| crystal | symmetry | case | method | result | experiment |
|---|---|---|---|---|---|
| CsRuIr2As3 | P21/m | - | DFT-r2SCAN | V/N 24.9 Å³ per atom | - |
| IrRhSb(210) | Pnma, orthorhombic | - | DFT-r2SCAN | WF 4.72 eV | - |
| Pt<sub>3</sub>Co<sub>7</sub> | C2/m, monoclinic | - | DFT-r2SCAN | bulk modulus K 212 GPa | - |
| michenerite (PdBiTe) | - | - | DFT-r2SCAN | crystallographic density D<sub>x</sub> 9.68 g/cm³; E<sub>hull</sub> (compound itself excluded from the hull) -31 meV/atom; atomization energy per atom 3.23 eV/atom; density of states at the Fermi energy 0.47 per eV per atom | density = 10 g/cm³ (michenerite, calculated from X-ray cell) |
| Bi2Pt2O7 | Fd-3m | - | r²SCAN+rVV10 | V/N 12.8 Å³ per atom | volume = 12.68 Å³/atom (diffraction) |
| CaTe<sub>2</sub>O<sub>5</sub> | P2<sub>1</sub>/c, monoclinic | - | a hybrid's calculation of manganese's light (HSE06 ΔSCF on r²SCAN+U's structure, scaled to measurement) | E<sub>em</sub>(Mn²⁺) 2.07 eV | - |
| ScCsO<sub>2</sub> | R-3m, rhombohedral | - | DFT-r2SCAN | V/N 16.1 Å³ per atom | - |
| RbKF2 | P63/mmc | - | r²SCAN+rVV10 | crystallographic density D<sub>x</sub> 3.39 g/cm³; E<sub>hull</sub> (compound itself excluded from the hull) 11 meV/atom; atomization energy per atom 3.81 eV/atom | - |
| Pr<sub>4</sub>O<sub>5</sub> | I4/m, tetragonal | - | DFT-r2SCAN | formation energy -3.09 eV/atom | - |
| In<sub>2</sub>CuPt<sub>2</sub>Zr<sub>3</sub>Sb | Cm, monoclinic | - | DFT-r2SCAN | magnetization M 0.00 Bohr magnetons per atom | - |
| BiScO3 | C2/c | - | r²SCAN+rVV10 | rigidity modulus 64 GPa; tensile modulus 160 GPa | - |
| Sn<sub>3</sub>CaF<sub>12</sub> | P2<sub>1</sub>, monoclinic | - | DFT-r2SCAN | hole polaron level depth (ε<sub>pol</sub> − E<sub>VBM</sub>) 3.08 eV; self-trapping energy E<sub>ST</sub> of a hole 1.54 eV | - |
| MoTa<sub>2</sub>O<sub>6</sub> | P-31m, trigonal | - | r²SCAN+U+rVV10 | theoretical E<sub>g</sub> 0.24 eV | - |
| AlInSeS | C2/c, monoclinic | - | DFT-HSE06 | theoretical E<sub>g</sub> 2.15 eV | - |
| Li<sub>2</sub>C<sub>7</sub>O<sub>3</sub> | P-3c1, trigonal | - | r²SCAN+rVV10 | crystallographic density D<sub>x</sub> 2.21 g/cm³; E<sub>hull</sub> (compound itself excluded from the hull) 174 meV/atom; atomization energy per atom 6.33 eV/atom | - |
| Sr4GeN4 | C2/c | (021) surface | DFT-r2SCAN | E<sub>vac</sub> − E<sub>VBM</sub> 1.86 eV | - |
| MgAu2TiO4 | C2/m | - | DFT-HSE06 | formation energy -1.87 eV/atom | - |
| NbGe<sub>2</sub> | I4/mmm, tetragonal | - | DFT-r2SCAN | formation energy -0.24 eV/atom | NbGe2 (hexagonal, P6222): formation enthalpy = -87.1 kJ/mol (298 K, derived from disproportionation temperature and thermodynamic data) |
| KGa2TiSbO8 | P42/m | - | DFT-r2SCAN | crystallographic density D<sub>x</sub> 5.15 g/cm³; E<sub>hull</sub> (compound itself excluded from the hull) 26 meV/atom; atomization energy per atom 5.04 eV/atom | - |
| Na4W11Si18 | P4/nmm | - | r²SCAN+rVV10 | crystallographic density D<sub>x</sub> 8.41 g/cm³; E<sub>hull</sub> (compound itself excluded from the hull) 37 meV/atom; atomization energy per atom 5.80 eV/atom; density of states at the Fermi energy 0.23 per eV per atom | - |
| Ti<sub>4</sub>CN<sub>6</sub> | Immm, orthorhombic | - | DFT-r2SCAN | V/N 11.3 Å³ per atom | - |
| AlMnN<sub>2</sub> | I-42d, tetragonal | - | r²SCANh | theoretical E<sub>g</sub> (direct) 0.75 eV; crystallographic density D<sub>x</sub> 4.16 g/cm³; E<sub>hull</sub> (compound itself excluded from the hull) 202 meV/atom | - |
| TiB | Cmmm, orthorhombic | - | DFT-r2SCAN | magnetization M 0.00 Bohr magnetons per atom | - |
| Sn<sub>4</sub>PbTl<sub>2</sub>Nb<sub>5</sub>Ti<sub>10</sub>Rb | C2/m, monoclinic | - | DFT-r2SCAN | V/N 20.9 Å³ per atom | - |